* CuHg2GaTeS3 (space group Cm): HSEsol electron effective mass m* 0.09 m₀
* HfWZr2C4 (space group Pmmm): optPBE-vdW enthalpy of formation -0.7 eV/atom
* Hf2GaP (space group P63/mmc): DFT (PBEsol) lowest q = 0 optical phonon frequency ν_opt (minus sign if imaginary) 62.70 cm⁻¹
* Au2CuSbS4 (space group I-42m), on the lattice of Ag2CuSbS4: PET-OMAD-S (machine-learned potential) (remark: without LO-TO splitting) top zone-centre optical mode 283 cm⁻¹
* c-zirconium(IV) nitride, +1% biaxial strain in the (110) plane: hybrid DFT (HSE06) computed electronic band gap 1.5 eV; vs experimental value: unstrained Zr3N4 (cubic (c-Zr3N4), I-43d): band gap 1.6 eV
* RbAuC2 (space group P4/mmm), -1.5% uniaxial strain along [001]: PET-OMat-S+D3(BJ) (machine-learned potential) cell volume per atom 26 Å³ per atom
* Cd2Sn2S3Te (space group Amm2), on the lattice of Pb2Sn2S3Te: DFT (LDA) density of states N(E) averaged over approximately E_F ± 0.2 eV 0.181 states/eV per atom
* Li2TiCl6 (space group R-3): rev-vdW-DF2 cell volume per atom 21 Å³ per atom
* HfZrSn2O8 (space group C2): AK13 average ε_∞ 4.468, mean long-wavelength refractive index 2.114
* BaSrAl2Ga2O8 (space group P-3), +1% biaxial strain in the (0001) plane, other dimensions held: DFT (PBEsol) computed smallest direct gap 3.490 eV
* Ti6Al2O (space group P-3m1): DFT (r2SCAN) lowest q = 0 optical phonon frequency ν_opt (minus sign if imaginary) 98.34 cm⁻¹
* Rb2Cd2F4BrCl (space group I4mm), at 0.5 GPa: WC cell volume per atom 23 Å³ per atom
* Li2MgCd (space group Fm-3m), on the lattice of Li2MgIn: DFT (PBEsol) ρ(300 K) 9 μΩ cm
* SrMgCuGa (space group R3m): DFT (LDA) (remark: doubtful) average electron speed at the Fermi level 4.848 10⁵ m/s
* K2SiH6 (potassium hexahydridosilicate) (space group Fm-3m): DFT (PBEsol) enthalpy of formation -0.2 eV/atom
* Ga5Al3Sb4As4 (space group Amm2), -1.5% uniaxial strain along [100]: PET-OMat-S (machine-learned potential) strain-induced change in total energy 1.633 meV/atom, uniaxial stress σ (positive in tension) -1.320 GPa
* NaLiPbGeS4 (space group I-4): PBE0 computed electronic band gap 3.8 eV
* Sr2Ir2AlSi (space group P4mm): DFT (PBEsol) cell volume per atom 23 Å³ per atom
* LiO (space group P-6m2), +1.5% shear strain between [0001] and [11-20]: DFT (PBEsol) (remark: without LO-TO splitting) top zone-centre optical mode 838 cm⁻¹; vs experimental value: unstrained LiO (P63/mmc): highest zone-centre phonon 790 cm⁻¹ (powder, Raman)
* Sr2AuAs (space group R3m): DFT (PBEsol) (remark: without LO-TO splitting) top zone-centre optical mode 156 cm⁻¹
* In6N3PAs2 (space group P31m): DFT (PBEsol) elastic stiffness c33 155.7 GPa, elastic stiffness c44 22.59 GPa, Poisson's ratio from the Hill-averaged bulk and shear moduli 0.352, Vickers hardness (empirical model) 3.962 GPa, longitudinal wave velocity of the polycrystalline aggregate 4.354 km s⁻¹, transverse sound velocity v_t of the polycrystalline aggregate 2.082 km s⁻¹
* HfPdNiAl (space group P63mc): DFT (PBEsol) enthalpy of formation -0.7 eV/atom
* AgLiHgSiSe4 (space group I-4): SevenNet-l3i5 (machine-learned potential) cell volume per atom 26 Å³ per atom
* rock salt cesium fluoride, +1.5% biaxial strain in the (001) plane: DFT (PBEsol) lowest q = 0 optical phonon frequency ν_opt (minus sign if imaginary) 96.68 cm⁻¹